Simulation summary

SbAl3N2P2 [P3m1] by r2SCAN -> a-axis length 3.232 angstrom, lattice parameter c 13.86 angstrom, mass per unit volume 3.878 g/cm3, mean nearest-neighbour (NN) spacing 2.057 angstrom
VSe [P63/mmc], +0.8% uniaxial strain along [1-100] by r2SCAN (remark: not the ground state) -> a-axis length 3.809 angstrom, lattice parameter c 6.187 angstrom, mass per unit volume 5.579 g/cm3, mean nearest-neighbour (NN) spacing 2.681 angstrom, minimum first-shell coordination distance d_min of Se 2.681 angstrom, longest Se–X distance (X = first-shell neighbor) 2.689 angstrom [lab value: unstrained VSe (NiAs type, P63/mmc): a = 3.58, c = 5.98 Å (composition may deviate from nominal)]
demicheleite-(I) (BiSI) by r²SCAN+D3(BJ) -> a-axis length 8.601 angstrom, b 4.173 angstrom, lattice parameter c 10.39 angstrom, mass per unit volume 6.551 g/cm3, mean nearest-neighbour (NN) spacing 2.799 angstrom [lab value: a = 8.516, b = 4.176, c = 10.264 Å (powder, 300 K, synchrotron XRD, on the paper's own axes), density = 6.6 g/cm³ (paraelectric phase I)]
L10 CoPt by PBEsol -> a-axis length 2.656 angstrom, lattice parameter c 3.669 angstrom, mass per unit volume 16.30 g/cm3, mean nearest-neighbour (NN) spacing 2.625 angstrom, minimum first-shell coordination distance d_min of Pt 2.625 angstrom, longest Pt–X distance (X = first-shell neighbor) 2.656 angstrom [lab value: a = 2.691, c = 3.684 Å (diffraction); CoPt (phase not stated): density = 15.7 g/cm³ (X-ray density)]
AuAg4In [Cmmm] by r2SCAN -> a-axis length 4.104 angstrom, b 12.87 angstrom, lattice parameter c 4.091 angstrom, mass per unit volume 11.42 g/cm3, mean nearest-neighbour (NN) spacing 2.898 angstrom
InGa3Al2As2Sb4 [P1], +1% uniaxial strain along [010] by HSE06 -> a-axis length 7.419 angstrom, b 7.494 angstrom, lattice parameter c 7.413 angstrom, mass per unit volume 5.013 g/cm3, mean nearest-neighbour (NN) spacing 2.550 angstrom, minimum first-shell coordination distance d_min of Ga 2.467 angstrom
Ba3W2O9 [R-3m], at 3 GPa by HSE06 -> a-axis length 5.691 angstrom, lattice parameter c 20.69 angstrom, mass per unit volume 7.928 g/cm3, mean nearest-neighbour (NN) spacing 2.077 angstrom, minimum first-shell coordination distance d_min of Ba 2.763 angstrom, longest Ba–X distance (X = first-shell neighbor) 3.005 angstrom
Pb4Zn3Se7 [R3m] by PBEsol -> a-axis length 4.031 angstrom, lattice parameter c 70.82 angstrom, mass per unit volume 7.885 g/cm3, mean nearest-neighbour (NN) spacing 2.826 angstrom, minimum first-shell coordination distance d_min of Pb 2.988 angstrom, longest Pb–X distance (X = first-shell neighbor) 3.037 angstrom